formula; space group; system; theory; remark; result; measured
cassiterite (SnO2); -; -; G₀W₀@r²SCAN; -; "G0W0 onset of fast impact ionisation for electrons 12.92 eV; calculated G0W0 quasiparticle gap used in the ionisation rate calculation 3.41 eV; hole energy at the onset of rapid impact ionization from G₀W₀ 7.7 eV; electron lifetime τ(Ec + 15 eV) from G_0W_0 5.74 fs"; band gap = 3.7 eV (n-type)
triclinic BaCuO4 (0 0 1) surface; No. 2; -; r²SCAN+U; -; IP 4.72 eV; -
Ca2PF; Pmmn; -; HSE06; -; calculated energy band gap 1.89 eV; -
rhombohedral ordered InSe0.75S0.25; No. 160; -; G0W0 with spin-orbit coupling; -; calculated energy band gap 1.50 eV; -
hexagonal InAuO2; No. 194; -; r2SCAN; -; enthalpy of formation -1.17 eV/atom; -
pyroxene CoSrGe2O6; -; -; Boltzmann equation in r²SCAN+U; without scattering by spins; "ratio of κph along the most conductive direction to that along the least conductive (300 K, Boltzmann equation, r²SCAN+U) 1.36; κ_lat along the lowest-conductivity axis (T = 300 K, BTE, r²SCAN+U) 4.17 W/(m·K); r2SCAN+U direction-averaged lattice thermal conductivity κL at 300 K 4.92 W/(m·K)"; -
orthorhombic TiGd2O5; No. 62; -; HSE06, on the structure from r²SCAN+U; -; high-frequency dielectric constant 3.99; -
tetragonal Ga2Se5; No. 87; gap: HSE06, wavelength: 800, thickness: 500; r²SCAN+rVV10 with independent particles and HSE06's gap, at 800 nm; -; "refractive index at 800 nm (for photon energies below the direct gap) 3.419; birefringence Δn at 800 nm for a photon energy below the direct gap 0.907"; -
tetragonal SnMgLi2S4; No. 82; -; Boltzmann equation in r²SCAN; -; "fraction of the phonon thermal conductivity carried by interband tunneling at 300 K (r2SCAN BTE) 1.18 %; ratio of maximum to minimum directional lattice thermal conductivity at 300 K from the Boltzmann transport equation with the r2SCAN functional 1.23; κ_lat along the lowest-conductivity axis (T = 300 K, BTE, r²SCAN) 8.92 W/(m·K); mean fractional phonon linewidth at T = 300 K from r²SCAN Boltzmann transport calculations 1.12 %; avg. lattice thermal conductivity (LTC) at 300 K with the r2SCAN meta-GGA 9.6 W/(m·K)"; -
hexagonal Sc2AsTe; No. 194; -; PBEsol; -; "e-ph-limited resistivity at 300 K, minimised over current direction 17.37 μΩ-cm; maximum-to-minimum directional resistivity ratio 8.56; phonon-limited electrical resistivity at 77 K from the Ziman formula 3.13 μΩ-cm; phonon-limited (1/ρ)(dρ/dT) at T = 300 K 0.376 % per K; τ_Drude(300 K) 17.9 fs; PBEsol plasma energy 3.33 eV"; -
orthorhombic In5As3S3 (1 1 0) surface; No. 25; -; r2SCAN; -; specific surface energy 0.58 J/m²; -
cubic InPtGe (1 0 0) surface; No. 216; -; r²SCAN+rVV10; -; vacuum work function 4.65 eV; -
BaY2O4; Pnma; -; r²SCAN+rVV10; -; volume 15.4 A^3/atom; -
Sr2N; R-3m; -; rev-vdW-DF2; -; calculated energy band gap 0.00 eV; -
trigonal ordered Mg0.125Cd0.875O; No. 156; -; r2SCAN; -; "lattice thermal conductivity κa at 300 K from r2SCAN BTE calculations 5.71 W/(m·K); lattice thermal conductivity along the b axis at 300 K (BTE, r2SCAN) 5.71 W/(m·K); c-axis κ_lat at 300 K from first-principles Boltzmann transport (r²SCAN) 7.92 W/(m·K); cutoff MFP giving half of the total lattice thermal conductivity at 300 K by the BTE with the r2SCAN meta-GGA 32.0 nm; direction-averaged phonon thermal conductivity of the isotopically pure crystal at 300 K from the Boltzmann transport equation with r2SCAN 6.62 W/(m·K); 4ph scattering rate Γ_4ph normalised by the total rate for heat-carrying modes at 300 K (BTE with r2SCAN force constants) 17.0 %"; -
K2ZnTe2; Ibam; -; HSE06; -; enthalpy of formation -1.01 eV/atom; -
AgZnGaS3; P21; -; r²SCAN+rVV10; -; enthalpy of formation -0.73 eV/atom; -
tetragonal MgNaAs; No. 129; start: r²SCAN; GW (G₀W₀@r²SCAN); -; calculated energy band gap 2.30 eV; -
rocksalt CoH; -; -; r2SCAN; -; "site magnetic moment (max.) 1.55 μ_B; volume magnetization μ0M 0.00 T; energy by which FM order is favored over the best competing order -38 meV per magnetic atom"; ordered moment = 1.3 μB (powder, for Co)
orthorhombic Pr3AsSe2 (0 0 1) surface; No. 71; -; r2SCAN; -; vacuum work function 2.49 eV; -
orthorhombic Al2Ca5; No. 72; -; r2SCAN; -; magnetic moment per atom 0.00 μ_B/atom; -
hexagonal ErHSe; No. 187; -; r²SCAN+rVV10; 4f moments left out; magnetic moment per atom 0.00 μ_B/atom; -
rhombohedral PbSb2Te4; No. 166; temperature: 900; a constant relaxation time in r²SCAN with spin-orbit coupling; -; Seebeck coefficient S at 900 K and zero doping 16 μV K⁻¹; -
orthorhombic In3AsS2; No. 71; -; r2SCAN; -; volume 22.4 A^3/atom; -
rhombohedral ScYO2 (02-21) surface; No. 166; -; r2SCAN; -; specific surface energy 1.09 J/m²; -
tetragonal ScBa2O4; No. 139; -; r2SCAN; -; enthalpy of formation -3.01 eV/atom; -
Cu2MgSiTe4; I-42m; temperature: 300; HSE06; -; "phonon thermal conductivity in the direction of highest conductivity at 300 K from HSE06 Boltzmann transport calculations 5.79 W/(m·K); mean lattice contribution to the thermal conductivity at 300 K with all elements monoisotopic (Boltzmann equation, HSE06) 5.57 W/(m·K); 4ph share of the total scattering rate of heat-carrying phonons at 300 K (HSE06 phonon BTE) 17.2 %; κ-weighted median phonon MFP (HSE06, BTE, 300 K) 115.5 nm; κL along a at 300 K (HSE06, BTE) 5.79 W/(m·K); κL along b at 300 K (BTE, HSE06) 5.79 W/(m·K)"; -
CaCd7O8; P-6m2; -; r2SCAN; -; phonon thermal conductivity κph in the direction where it is highest, from the Boltzmann equation with r2SCAN at 300 K 17.93 W/(m·K); -
defect chalcopyrite Ga2ZnS4; -; -; r²SCAN+rVV10; -; magnetic moment per atom 0.00 μ_B/atom; -
orthorhombic Ga9Co3Tm2; No. 63; -; r2SCAN; 4f moments left out; magnetic moment per atom 0.00 μ_B/atom; -
Ba3NbO6; P1; -; HSE06; -; calculated direct gap Eg^dir 2.45 eV; -
Ba3SbBO3; P63/mmc; -; Boltzmann equation in r²SCAN+rVV10; -; "fraction of the phonon thermal conductivity carried by interband tunneling at 300 K (r2SCAN BTE) 6.09 %; ratio of maximum to minimum directional lattice thermal conductivity at 300 K from the Boltzmann transport equation with the r2SCAN functional 1.15; κ_lat along the lowest-conductivity axis (T = 300 K, BTE, r²SCAN) 1.89 W/(m·K); mean fractional phonon linewidth at T = 300 K from r²SCAN Boltzmann transport calculations 2.95 %; average lattice thermal conductivity at 300 K (r2SCAN+rVV10) 2.07 W/(m·K)"; -